Task: estimate the DFT-HSE06 result for cadmium aluminate (P2$_{1}$/m, monoclinic).
Answer: mean distance from the Cd site to its 7 nearest neighbours 2.420 Å

Q: What does MACE-MPA-0 (machine-learned potential) give for Ti5Ir6Cu (Immm) (remark: without LO-TO splitting)?
A: The top optical phonon is 282 cm-1.

Q: What does DFT-PBEsol give for ScAl6BAs8 (P3m1) (remark: without LO-TO splitting)?
A: The top optical phonon is 606 cm-1.

Measurements on TaTe2 (C2/m) find a volume of 26.32 Å³/atom (diffraction).
Task: estimate the r2SCAN+rVV10 result for 1T-TaTe2 (P-3m1).
Answer: volume 27.5 Å³/atom

Task: estimate the DFT (LDA) result for CrHf$_{3}$Se$_{8}$ (P$\bar{3}$m1, trigonal) (remark: doubtful: it includes the strain energy of another functional's geometry).
Answer: energy of formation -1.04 eV/atom

Q: What does DFT-PBEsol give for Sn$_{5}$Mn$_{12}$ (R32, rhombohedral) (at the lattice parameters of Mn$_{12}$Ge$_{5}$)?
A: The density of states within about 0.4 eV of the Fermi level is 1.102 states/eV per atom, the spin polarisation near the Fermi level is 24.45 % and the largest spin moment on one atom is 1.514 μB.

Task: estimate the DFT-r2SCAN result for ordered Cs$_{0.5}$K$_{0.5}$GeH$_{3}$ (Pm, monoclinic).
Answer: mean electron mass 0.65 m_e

Q: What does DFT-r2SCAN give for LiIn2F6 (P321)?
A: The density of states within about 0.2 eV of the Fermi level is 0.139 states/eV per atom.